Compound & Symmetry & Case & Method & Remark & Result & experimental value \\
\hline
LiFeC$_2$O$_6$ & R$\bar{3}$ & - & DD-PBE0 & not the ground state & theoretical widest band gap in the vicinity of the Fermi level 3.579 eV; theoretical E$_{LUMO}$ − E$_{HOMO}$ 3.579 eV; maximum site-projected spin moment 4.197 Bohr magnetons & - \\
Cs2CoSiO4 & Cmc21 & Al substituting for Si, 1 in 4 & GGA-PBEsol & - & theoretical widest band gap in the vicinity of the Fermi level 0.541 eV; theoretical E$_{LUMO}$ − E$_{HOMO}$ 0.000 eV & - \\
Sn$_2$CN$_2$O & Pccn & - & HSE06 hybrid DFT & - & theoretical widest band gap in the vicinity of the Fermi level 1.996 eV; theoretical E$_{LUMO}$ − E$_{HOMO}$ 1.996 eV & - \\
Zn$_3$Ta$_2$O$_8$ & C2/c & - & r2SCAN+D3(BJ) & - & theoretical widest band gap in the vicinity of the Fermi level 4.312 eV; theoretical E$_{LUMO}$ − E$_{HOMO}$ 4.312 eV & band gap 4.5 eV (powder, UV-Vis diffuse reflectance) \\
Tl$_2$ZrBr$_6$ & R$\bar{3}$ & In dopant on a Tl site, 1-in-8 replacement & HLE17 & - & theoretical widest band gap in the vicinity of the Fermi level 2.435 eV; theoretical E$_{LUMO}$ − E$_{HOMO}$ 2.435 eV & - \\
Li$_2$BaSiSSe$_3$ & Cm & Cl dopant on a Se site (site 1 of 2), 1-in-12 replacement & r2SCANh & - & theoretical widest band gap in the vicinity of the Fermi level 1.678 eV; theoretical E$_{LUMO}$ − E$_{HOMO}$ 1.678 eV; total spin moment per cell 1 Bohr magnetons; maximum site-projected spin moment 0.275 Bohr magnetons & - \\
brownmillerite-type Ca$_2$Al$_2$O$_5$ & - & W dopant on an Al site (4-fold site), 1-in-8 replacement & DD-PBE0 & - & theoretical widest band gap in the vicinity of the Fermi level 3.327 eV; theoretical E$_{LUMO}$ − E$_{HOMO}$ 3.327 eV; total spin moment per cell 1 Bohr magnetons; maximum site-projected spin moment 0.436 Bohr magnetons & - \\
Cs$_2$SrMnBr$_6$ & P$\bar{3}$m1 & neutral Br interstitial, calculated in a cell of 30 atoms & PBE0 & - & theoretical widest band gap in the vicinity of the Fermi level 2.422 eV; total spin moment per cell 14 Bohr magnetons; maximum site-projected spin moment 4.559 Bohr magnetons & - \\
F1 In1 O3 Se1 & P2$_{1}$/m, #11 & - & HSE06 hybrid DFT & - & theoretical widest band gap in the vicinity of the Fermi level 4.410 eV; theoretical E$_{LUMO}$ − E$_{HOMO}$ 4.410 eV & - \\
HfZr$_2$S$_4$Se$_2$ & P$\bar{3}$m1 & neutral S-on-Se antisite defect, calculated in a cell of 36 atoms & HSE06+D3(BJ) & - & theoretical widest band gap in the vicinity of the Fermi level 1.266 eV; theoretical E$_{LUMO}$ − E$_{HOMO}$ 1.266 eV & - \\
Pb$_3$Bi$_2$S$_6$ & P$\bar{1}$ & neutral S-site vacancy (site 1 of 7), calculated in a cell of 44 atoms & GGA-PBEsol & - & theoretical widest band gap in the vicinity of the Fermi level 0.478 eV; theoretical E$_{LUMO}$ − E$_{HOMO}$ 0.000 eV & - \\
KRhO$_2$ & R$\bar{3}$m & Co dopant on a Rh site, 1-in-7 replacement & DD-RSH-CAM & doubtful: the step to a band edge, which was taken from another method's bands, may not hold here & theoretical widest band gap in the vicinity of the Fermi level 4.468 eV; theoretical E$_{LUMO}$ − E$_{HOMO}$ 4.468 eV & - \\
Al8PAs5Sb2 & Pm & neutral P-on-Sb antisite (site 1 of 2), 48-atom cell & r2SCAN0 & - & theoretical widest band gap in the vicinity of the Fermi level 2.552 eV; theoretical E$_{LUMO}$ − E$_{HOMO}$ 2.552 eV & - \\
Cd$_5$ZnSTe$_5$ & P3m1 & - & HSE06 hybrid DFT & - & theoretical widest band gap in the vicinity of the Fermi level 1.176 eV; theoretical E$_{LUMO}$ − E$_{HOMO}$ 1.176 eV & - \\
beta-MgMoO$_4$ & - & - & DFT-LDA & - & theoretical widest band gap in the vicinity of the Fermi level 3.697 eV; theoretical E$_{LUMO}$ − E$_{HOMO}$ 3.697 eV & band gap 4.97 eV (single crystal, optical absorption edge) \\
CaWO$_4$ & I4$_1$/a & Fe dopant on a W site, 12.5% Fe substitution & r2SCAN meta-GGA & - & theoretical widest band gap in the vicinity of the Fermi level 1.751 eV; theoretical E$_{LUMO}$ − E$_{HOMO}$ 1.751 eV & - \\